- RbCuS (space group P63/mmc): GGA-PBE calculated density 4.17 g/cm³, formation energy with respect to competing phases 98 meV per atom, cohesive energy per atom 3.12 eV per atom
- hexagonal NiSe: r2SCAN+rVV10 cell volume per atom 16 Å3/atom; vs measured: volume 15.55 Å³/atom (diffraction)
- Pr2Mg7Bi6 (space group P3m1): r²SCAN calculated density 6.32 g/cm³, electronic DOS g(EF) 0.354 per eV per atom
- hexagonal KCa(CO3)F (space group P-6m2): r²SCAN calculated density 2.64 g/cm³, formation energy with respect to competing phases 0 meV per atom, cohesive energy per atom 5.47 eV per atom
- cubic BaGe6 (space group Im-3m): r²SCAN computed VBM–CBM gap 0.0 eV
- DyCrO3 (space group Pnma): GGA-PBE (remark: 4f moments left out) magnetic moment per atom 0.0 μB/atom
- orthorhombic Eu2SiN3H (space group Immm): HSE magnetic moment per atom 0.0 μB/atom
- Cr2S3 (space group Pbcn): r²SCAN calculated density 4.00 g/cm³, formation energy with respect to competing phases 45 meV per atom, cohesive energy per atom 4.17 eV per atom; vs measured: Cr2S3 (phase not stated): density 3.77 g/cm³ (292 K), cohesive energy 4.05 eV per atom (heats of formation)
- monoclinic PbS3O6 (space group C2): GGA-PBE computed Eg (direct) 3.45 eV
- tetragonal KSn2Cl5 (space group I4/mcm): r2SCAN+rVV10 calculated density 3.50 g/cm³, formation energy with respect to competing phases -16 meV per atom, cohesive energy per atom 3.32 eV per atom
- InHfF7 (space group Amm2): HSE formation energy per atom -3.3 eV per atom
- MnPtF6 (space group R-3): r2SCAN with spin-orbit coupling in second variation orbital magnetic moment of the most magnetic atom (r2SCAN) -0.007 μB